Calculations on NiVSbO₆ in Cc with DFT-PBEsol (remark: not the ground state) yield a formation enthalpy of -1.48 eV per atom.
With DFT-r2SCAN, we obtain for K₂AgSbBr₆ in Fm3̄m (at p = 3 GPa) a cell volume per atom of 31.4 A^3/atom.
With DFT-PBEsol, we obtain for PbSi5 in C2/m a mass per unit volume of 4.236 g cm⁻³, a mean nearest-neighbour (NN) spacing of 2.392 Å, a lattice parameter a of 17.56 Å, a unit-cell parameter b of 3.986 Å, a lattice parameter c of 7.995 Å and a β angle of the conventional unit cell of 103.1 degrees.
With DFT-PBE, we obtain for MgMn₅S₃Se₃ in P3m1 (using the MgCd₅S₃Se₃ cell parameters) a mean nearest-neighbour (NN) spacing of 2.579 Å and an average nearest-neighbor distance at the 4-coordinate Mn site of 2.618 Å.
With PET-OMAD-S+D3(BJ) (machine-learned potential), we obtain for Lu2InGaSe6 in P-6m2 (at 6 GPa) a cell volume per atom of 23.5 A^3/atom.
Calculations on ordered Ge₀.₆Sn₀.₄Te in C2/m with PET-MAD-S 1.6 (machine-learned potential) yield a minimum optical phonon frequency ω_min at the Γ point (imaginary modes negative) of -89.15 1/cm.
Calculations on YPS4 in I-4 with DFT-PBE (remark: doubtful: the cell is unstable against strain in DFT) yield an elastic tensor component C11 of 41.88 GPa, an elastic tensor component C12 of 11.19 GPa, an elastic tensor component C13 of 10.15 GPa, an elastic tensor component C33 of 17.49 GPa and an elastic tensor component C44 of 6.84 GPa.
Calculations on Sn₂Si₆C₇Ge in P3m1 with DFT (LDA) yield a cell volume per atom of 12.6 A^3/atom.
Calculations on 19H-SiC in P3m1 (+2.4% biaxial strain in the (0001) plane) with GFN1-xTB (tight binding) yield a harmonic mean of the directional hole effective masses of 0.775 m0. In the lab, unstrained SiC (α, P63mc) shows a hole mass of 1 m_e (weighted average).
Calculations on Ta₂TiVC₄ in C2/m (+1% [010] uniaxial strain) with DFT-PBEsol yield a D(E) averaged from about 0.2 eV below to about 0.2 eV above EF of 0.413 states/eV per atom, an E(ε) − E(0) of 1.560 meV per atom and a uniaxial stress (tension positive) of 5.000 GPa.
With DFT-r2SCAN, we obtain for Sn₂PbSi₅ in Cmm2 a D(E) averaged from about 0.2 eV below to about 0.2 eV above EF of 0.047 states/eV per atom.
Calculations on a 2D sheet of ordered In₀.₅Ga₀.₅Se (uniaxial strain of +2% parallel to the shortest primitive vector) with DFT-PBEsol yield a calculated band gap of 1.48 eV.
Calculations on InGa3P4 in R3m with TPSS yield a calculated lowest direct band-gap energy E_dir of 1.023 eV.
With PET-MAD-S 1.6+D3(BJ) (machine-learned potential), we obtain for zinc-blende GaSb in F-43m (-1% biaxial strain in the (001) plane) a minimum optical phonon frequency ω_min at the Γ point (imaginary modes negative) of 228.9 1/cm.
With revPBE+D3(BJ), we obtain for B2 LaHg a D(E) averaged from about 0.2 eV below to about 0.2 eV above EF of 1.395 states/eV per atom, a mean Fermi speed of 3.342 10⁵ m/s, a G_VRH of 17.35 GPa, an E_VRH of 47.02 GPa, an elastic tensor component C11 of 63.66 GPa and an elastic tensor component C12 of 49.44 GPa.
With PET-MAD-S 1.6 (machine-learned potential), we obtain for quartz-type GeO₂ a cell volume per atom of 13.7 A^3/atom. As measured, it has a volume of 13.53 Å³/atom (diffraction).